According to DFT (r2SCAN), beta-B2O3 has a lowest q = 0 optical phonon frequency ν_opt (minus sign if imaginary) of 288.3 cm⁻¹, an ε∞ (isotropic average) of 2.891 and a mean long-wavelength refractive index of 1.700. In experiments on B2O3 (amorphous), the refractive index is 1.464 (fusion-formed glass).
According to hybrid DFT (HSE06), Sn2As2Te5 (space group Cm) has a volume per atom of 32 A^3/atom.
At the DFT (r2SCAN) level, Al2CuPt (space group Fm-3m) shows a calculated electronic band gap of 0.0 eV.
At the rMS-RPBEl level, CaInZn (space group I4/mmm) shows a formation energy from the elements of -0.3 eV atom⁻¹.
At the hybrid DFT (HSE06) level, Ga2MgSe4 (space group I-42m) shows a calculated electronic band gap of 2.2 eV. In the lab, Ga2MgSe4 (defect chalcopyrite-like, tetragonal, I-4) shows a band gap of 2.96 eV (powder, 300 K, UV-Vis-NIR diffuse reflectance).
According to DFT-PBEsol, Al3AsGaP2Sb (space group Cm) has a directionally averaged hole effective mass (harmonic mean) of 0.226 m_e, a G_VRH of 39.62 GPa, a Hill-averaged Young's modulus of 100.5 GPa, a maximum zone-centre vibrational frequency of the computational cell of 401.3 cm⁻¹, an energy relative to the composition-weighted average of GaAl3P3Sb and GaAl3As3Sb in their R3m forms of 2.596 meV per atom and a Hill-averaged Poisson ratio of 0.268.
At the DFT-PBEsol level, AgSnZr6 (space group P-6m2) shows an elastic stiffness constant C33 of 184.1 GPa, an elastic stiffness constant C44 of 35.83 GPa, a Hill-averaged Poisson ratio of 0.344, a longitudinal sound velocity vl (polycrystalline) of 4.584 km/s, a transverse elastic wave velocity in the polycrystal of 2.234 km/s and an elastic-constant Debye temperature TD of 270.5 K.
At the hybrid DFT (HSE06) level, Bi2BrO4Tm (space group P4/mmm) ((001) in-plane biaxial strain of -1.5%) shows an electronic density of states near the Fermi level (within about 0.2 eV) of 0.362 states/eV per atom, a spin polarization near EF of -100 % and a max. atomic spin moment ms of 1.944 μB.
According to DFT (r2SCAN), FeCoNi2 (space group P4/mmm) (-1% biaxial strain in the (001) plane) has an electronic density of states near the Fermi level (within about 0.2 eV) of 0.575 states/eV per atom, an average Fermi velocity of 4.081 10⁵ m/s, a spin polarization near EF of -51.72 %, a max. atomic spin moment ms of 3.030 μB, an E(ε) − E(0) of 2.183 meV per atom and an avg. in-plane stress (+ = tension) of -3.458 GPa.
According to DFT (r2SCAN), Sr4Zn (space group Pm-3m) has a lowest q = 0 optical phonon frequency ν_opt (minus sign if imaginary) of 38.75 cm⁻¹, an electron-phonon coupling constant λ of 0.433 and a conduction-electron mean free path at 300 K of 4.623 nm.
At the SCAN+rVV10 level, Ge2In2STe4 (space group P-3m1) (remark: doubtful: the cell isn't fully relaxed) shows an electronic density of states near the Fermi level (within about 0.2 eV) of 0.157 states/eV per atom.
At the DFT (r2SCAN) level, BeO (space group P42/mnm) (at 10 GPa) shows a lowest q = 0 optical phonon frequency ν_opt (minus sign if imaginary) of 173.9 cm⁻¹, a Tr(κL)/3 at 300 K of 261.2 W m-1 K-1, a lattice thermal conductivity perpendicular to the c axis at 300 K of 207.9 W m-1 K-1, a phonon thermal conductivity along the c-axis at 300 K of 367.7 W m-1 K-1 and a direction-averaged lattice contribution to the thermal conductivity at 300 K with every element isotopically pure of 264.0 W m-1 K-1. Experiment gives BeO (P63mc) at ambient pressure a thermal conductivity of 270 W/(m K) (substrate ceramic) and a thermal conductivity of 2.2 W/(cm K) (ceramic, 99.5% BeO). Experiment gives BeO (bromellite, P63mc) at ambient pressure a thermal conductivity of 370 W/(m K) (in the basal plane).
At the AM05 level, CoSiSn (space group P2_1/m) shows an electronic density of states near the Fermi level (within about 0.2 eV) of 0.346 states/eV per atom.
According to PET-OMat-S (machine-learned potential), AgSn3 (space group P4/mmm) has a lowest q = 0 optical phonon frequency ν_opt (minus sign if imaginary) of 28.07 cm⁻¹.
According to DFT (LDA), Mg2C (space group Fm-3m) has a volume per atom of 13 A^3/atom.
At the GFN1-xTB (tight binding) level, open-framework Si (Si24) (uniaxially strained by +1.6% along [010], zero transverse strain) (remark: without LO-TO splitting) shows a highest-frequency Γ mode without LO–TO splitting of 456 cm⁻¹. Experiment gives unstrained Si (diamond cubic, Fd-3m) a highest zone-centre phonon of 520 cm⁻¹ (single crystal, micro-Raman).